{"formula": "cesium silver bismuth chloride double perovskite", "sg": "Fm-3m", "xc": "PET-OMat-S+D3(BJ) (machine-learned potential)", "volume [Å³ per atom]": 31.4, "experiment": "volume 31.43 Å³/atom (293 K, diffraction)"}
{"formula": "niobium phosphide", "sg": "P-6m2", "xc": "PBE+rVV10L", "volume [Å³ per atom]": 15.9}
{"formula": "PtRh", "sg": "R-3m", "xc": "DFT-PBEsol", "volume [Å³ per atom]": 14.3}
{"formula": "zinc-blende indium phosphide", "sg": "F-43m", "case": "+0.75% uniaxial strain along [001]", "xc": "GFN1-xTB (tight binding)", "volume [Å³ per atom]": 26.7, "experiment": "unstrained InP (F-43m): volume 25.41 Å³/atom (diffraction)"}
{"formula": "wurtzite zinc sulfide", "case": "+0.75% biaxial strain in the (0001) plane", "xc": "DFT-PBEsol", "volume [Å³ per atom]": 19.4, "experiment": "unstrained ZnS (P63mc): volume 19.81 Å³/atom (diffraction)"}
{"formula": "rhombohedral antimony", "sg": "R-3m", "xc": "PBE+D3(BJ)", "volume [Å³ per atom]": 30.5, "experiment": "volume 30.14 Å³/atom (diffraction)"}
{"formula": "AlB2-type lutetium diboride", "xc": "DFT-r2SCAN", "volume [Å³ per atom]": 11.1, "experiment": "volume 11.26 Å³/atom (diffraction)"}
{"formula": "C", "sg": "Fd-3m", "case": "+1% biaxial strain in the (001) plane", "xc": "PET-OMAD-S+D3(BJ) (machine-learned potential)", "volume [Å³ per atom]": 5.7, "experiment": "unstrained C (Fd-3m): volume 5.67 Å³/atom (diffraction)"}
{"formula": "rock-salt NaCl", "sg": "Fm-3m", "case": "at 4 GPa", "xc": "AM05", "volume [Å³ per atom]": 20.2, "experiment": "NaCl (Fm-3m) at ambient pressure: volume 22.42 Å³/atom (295 K, diffraction)"}
{"formula": "face-centered cubic platinum", "xc": "vdW-DF2", "volume [Å³ per atom]": 17.5, "experiment": "volume 15.09 Å³/atom (diffraction)"}
{"formula": "AlB2-type NbB2", "sg": "P6/mmm", "xc": "rev-vdW-DF2", "volume [Å³ per atom]": 9.2}
{"formula": "ordered BaSe0.25S0.75", "sg": "Pm-3m", "xc": "DFT-PBEsol", "volume [Å³ per atom]": 32.8}
{"formula": "Sn2GeSi", "sg": "P-4m2", "case": "+2.4% biaxial strain in the (001) plane", "xc": "GFN1-xTB (tight binding)", "volume [Å³ per atom]": 28.4}
{"formula": "beta-silicon carbide", "case": "+3% uniaxial strain along [111]", "xc": "DFT-r2SCAN", "volume [Å³ per atom]": 10.7, "experiment": "unstrained SiC (F-43m): volume 10.35 Å³/atom (diffraction)"}
{"formula": "calcium cyanamide", "sg": "R-3m", "xc": "DFT-r2SCAN", "volume [Å³ per atom]": 14.5, "experiment": "volume 14.54 Å³/atom (diffraction)"}
{"formula": "B3 beryllium telluride", "xc": "revTPSS", "volume [Å³ per atom]": 22.5}
{"formula": "rock-salt silver chloride", "xc": "optB88-vdW", "volume [Å³ per atom]": 22.0, "experiment": "volume 21.33 Å³/atom (diffraction)"}
{"formula": "β′-MgAg", "case": "+1.6% biaxial strain in the (110) plane", "xc": "DFT-PBE", "volume [Å³ per atom]": 18.9, "experiment": "unstrained MgAg (Pm-3m): volume 18.16 Å³/atom (diffraction)"}
{"formula": "ordered Si0.5Ge0.25Sn0.25", "sg": "Pmm2", "case": "+0.75% biaxial strain in the (001) plane", "xc": "DFT-PBEsol", "volume [Å³ per atom]": 24.1}
{"formula": "BN", "sg": "F-43m", "case": "at 8 GPa", "xc": "PET-MAD-S 1.6 (machine-learned potential)", "volume [Å³ per atom]": 5.7, "experiment": "BN (F-43m) at ambient pressure: volume 5.91 Å³/atom (diffraction)"}
{"formula": "WCu", "sg": "P4/nmm", "xc": "DFT-PBE", "volume [Å³ per atom]": 14.4}
{"formula": "Al3P2N", "sg": "Imm2", "xc": "DFT (LDA)", "volume [Å³ per atom]": 16.1}
{"formula": "CaCd2Sb2", "sg": "P-3m1", "xc": "PBE+D3(BJ)", "volume [Å³ per atom]": 28.1, "experiment": "volume 28.44 Å³/atom (diffraction)"}
{"formula": "antiperovskite ZnCNi3", "xc": "DFT-PBE", "volume [Å³ per atom]": 10.7}